Computed values

Compound, Symmetry, System, Functional, Remark, Result, lab value
Ti2Rh, I4/mmm, "(110) slab, 6.4 Å film", HISS, -, density of electronic states g(E) within roughly 0.2 eV on either side of the Fermi level 0.863 states/eV per atom, -
KCu3Se2, C2/m, "neutral K interstitial (K_i), 36-atom cell", r2SCAN, -, largest displacement of a host atom 0.647 Å, -
Ta2NiPtSi2, P-4m2, -, PBEsol, -, volume 16 Å³/atom, -
BaPtAuAs2, Cmme, "Sr on the Ba site (Sr_Ba), 1 in 6", PBEsol, -, density of electronic states g(E) within roughly 0.4 eV on either side of the Fermi level 0.287 states/eV per atom, -
Ir6CoGa5, Immm, "neutral Ga vacancy (V_Ga) (site 2 of 3), 24-atom cell, from the pure elements", HSE06, doubtful: it includes the strain energy of another functional's geometry, defect formation energy 2.3 eV, -
Ti2NbSn, Ama2, -, r2SCAN, -, lattice constant a 5.298 Å; length of lattice vector b 7.441 Å; cell parameter along the c axis 7.357 Å; density ρ 7.039 g/cc; average nearest-neighbor distance ⟨dNN⟩ 2.679 Å; minimum atomic pair distance r_min 2.590 Å, -
Sr5SnSe6, C2/m, "(010) surface, 13.1 Å film", LDA, doubtful: it includes the strain energy of another functional's geometry, surface energy 0.9 J m⁻², -
BaPd3Ga4, P4/mmm, -, PBEsol, -, density of electronic states g(E) within roughly 0.4 eV on either side of the Fermi level 0.458 states/eV per atom, -
SnGe2SiSeS7, P1, -, r2SCAN, -, me* 1.04 m_e, -
K2NaScF6, I4/m, "(100) surface, 11.9 Å film", HSE12s, -, calculated Eg (direct) 7.281 eV, -
TiSnSSe3, Pm, "nanosheet, 2 layers", rev-vdW-DF2, -, calculated band gap 0.0 eV, -
Ba2PdSn6, P-3m1, -, r2SCAN, -, density of electronic states g(E) within roughly 0.2 eV on either side of the Fermi level 0.355 states/eV per atom, -
Ca2SnO4, Pbam, "Bi on the Ca site (Bi_Ca), 1 in 8", PET-OMat-S (machine-learned potential), -, substitution energy 5.4 eV, -
rhombohedral Ni3S2, -, "(0001) slab, 9.3 Å film", PBEsol, -, WF 5.3 eV, -
rocksalt ZnO, Fm-3m, -, vdW-DF3-opt2, -, longitudinal wave velocity of the polycrystalline aggregate 6.292 km/s; polycrystalline shear wave velocity 3.149 km/s; Debye temperature from elastic wave velocities 489.9 K, "ZnO (P63mc): transverse speed of sound = 2.86 km/s (298 K), Debye temperature = 440 K (calorimetric, adiabatic calorimetry below 20 K); ZnO (zincite, P63mc): longitudinal speed of sound = 6.4 km/s"
ordered BeSe0.5Te0.5, P-4m2, "neutral interstitial O (O_i), 32-atom cell, from the pure elements", PBEsol, -, defect formation energy -1.1 eV, -
Sr2TeH2, I4/mmm, "Se substituting for Te, 1 in 9", r²SCAN+SOC, -, substitution energy -0.3 eV, -
Cs3NaTe4, Immm, -, r2SCAN, -, hole eff. mass (directional harmonic avg.) 1.039 m_e, -
Zr5NbC6, C2/m, "N on the C site (N_C) (site 2 of 2), 1 in 18", rev-vdW-DF2, -, density of electronic states g(E) within roughly 0.4 eV on either side of the Fermi level 0.240 states/eV per atom, -
NaLi2BiO4, Fmmm, -, LDA, doubtful: it includes the strain energy of another functional's geometry, Li3BiO4–Na3BiO4 mixing energy (I4/mmm endmembers as reference) 9.736 meV per atom, -
ordered Mg0.25Zn0.75S, P-43m, "As on the S site (As_S), 1 in 16", PBEsol+SOC, -, net spin magnetisation per cell 0.982 Bohr magnetons; largest on-site spin moment 0.278 Bohr magnetons; maximum on-site orbital magnetic moment (absolute value) 0.002 Bohr magnetons, -
FeBi2F8, C2/m, "(010) slab, 3.7 Å film", r²SCAN+rVV10, -, E_vac − E_VBM 4.5 eV, -
In3GaAl6As6Sb4, C2, -, r2SCAN, -, volume 27 Å³/atom, -
Ge7Si4C, Cm, -, r2SCAN, -, lattice constant a 14.25 Å; length of lattice vector b 3.814 Å; cell parameter along the c axis 9.133 Å, -